ordered In0.25Al0.75P0.5Sb0.5 [Cmm2] / DFT (r2SCAN) / ΔEf -0.37 eV atom⁻¹
tetragonal CHN, at 2 GPa / rev-vdW-DF2 (remark: doubtful) / harmonic mean of the directional hole effective masses 2.192 m0
HfTi5C4 [P3m1] / HSE12s / cell volume per atom 12.6 Å³ per atom
Rb2GeClBr5 [I4mm], on the lattice of Cs2GeClBr5 / hybrid DFT (HSE06) / theoretical energy gap 2.29 eV
In3Ga4P6As [R3m] / MACE-MPA-0 (machine-learned potential) / ΔEf -0.30 eV atom⁻¹
PuBr3 [P63/m] / DFT (r2SCAN) (remark: doubtful) / electronic DOS in a window of about ±0.2 eV centered on the Fermi energy 1.208 states/eV per atom / spin polarization near the Fermi level 100 %
C4H8N10O8 [P-1] / r2SCAN+D3(BJ) / lattice parameter a 5.766 Å / lattice constant b 7.298 Å / c 8.181 Å / density ρ 1.897 g/cm³ / mean nearest-neighbor separation 1.197 Å; vs observed: a = 5.769, b = 7.321, c = 8.406 Å (single crystal, 296 K, single-crystal X-ray diffraction, on the paper's own axes)
Y4PdAu2Zn [R-3m], +2% uniaxial strain along [11-20] / DFT (PBEsol) / cell volume per atom 22.0 Å³ per atom
Au4Pd4Ge [I4/mmm] / HSE12s / electronic DOS in a window of about ±0.2 eV centered on the Fermi energy 0.279 states/eV per atom
Rh4Cu2In2BC [I4/mmm] / PET-OMat-S (machine-learned potential) / cell volume per atom 13.7 Å³ per atom
CaTiN2 [I41/amd] / MS0 (remark: doubtful: it includes the strain energy of another functional's geometry) / ΔEf -1.29 eV atom⁻¹
Nb11Ru [Immm] / DFT (r2SCAN) / distance from Nb to its farthest first-shell neighbor 3.356 Å
BaSc2Te4O12 [P-1], -3.6% uniaxial strain along [100], other dimensions held / mBEEF / median optical transition energy 7.805 eV
YCu2AlIn [I4mm], at 5 GPa / DFT (r2SCAN) / cell volume per atom 17.9 Å³ per atom
HfMoSi [P-62m] / r2SCAN+rVV10 (remark: doubtful: it includes the strain energy of another functional's geometry) / ΔEf -0.67 eV atom⁻¹
NbPt2Al3 [P4/mmm] / RPA@r2SCAN / ΔEf -0.76 eV atom⁻¹
ZrRhGa [P-6m2] / vdW-DF-C09 / cell volume per atom 16.6 Å³ per atom
Sc4PdAu2Ga [R-3m] / LAK / electronic DOS in a window of about ±0.2 eV centered on the Fermi energy 0.585 states/eV per atom
ordered VZr0.5Ti0.5Si2 [Pm] / DFT (r2SCAN) / cell volume per atom 14.7 Å³ per atom
C46H44N6S2 [P-1] / r2SCAN+D3(BJ) (remark: doubtful) / CBM effective mass 2.73 m0
C28H26Pb2 [P-1] / rVV10 / shear modulus (VRH average) 5.57 GPa / VRH Young's modulus 14.49 GPa / Poisson's ratio (Voigt–Reuss–Hill average) 0.300
Ga7N2As3Sb2 [R3m] / PET-OMAD-S (machine-learned potential) / cell volume per atom 20.8 Å³ per atom
Bi2LaInO6 [R3] / DD-RSH-CAM / theoretical energy gap 4.79 eV
BaO6Br2 [C2/c] / hybrid DFT (HSE06) / ΔEf -0.66 eV atom⁻¹; vs observed: formation enthalpy = -752.7 kJ/mol (compiled standard thermochemical table)
HfW3C2N2 [C2/m] / DFT (LDA) / theoretical energy gap 0.00 eV
CaCo2Ga2 [I4/mmm] / LAK / theoretical energy gap 0.00 eV
MgBeZn4S6 [Cm], +1% uniaxial strain along [100] / hybrid DFT (HSE06) / distance from S to its farthest first-shell neighbor 2.445 Å / average lateral strain -0.289 %
MgY2GaO [P4/mmm] / DFT (r2SCAN) / ΔEf -1.46 eV atom⁻¹
ordered Zn0.5Cd0.5SiAs2 [I-4] / PBEsol+D3 / harmonic mean of the directional hole effective masses 0.176 m0 / shear modulus (VRH average) 36.56 GPa / VRH Young's modulus 95.24 GPa / elastic constant C11 117.6 GPa / elastic constant C12 64.88 GPa
KNaSe [P4/nmm] / MACE-MPA-0 (machine-learned potential) / shear modulus (VRH average) 11.08 GPa / VRH Young's modulus 28.13 GPa / elastic constant C11 39.56 GPa / elastic constant C12 4.72 GPa / elastic constant C13 15.00 GPa / elastic constant C33 34.93 GPa
ordered NbReS3.5Te0.5 [Pm], +0.5% uniaxial strain along [010] / HLE17 / harmonic mean of the directional hole effective masses 1.554 m0
C10H6S2 [P-1], on the lattice of C10H6Se2 / rVV10 (remark: doubtful) / harmonic mean of the directional hole effective masses 3.189 m0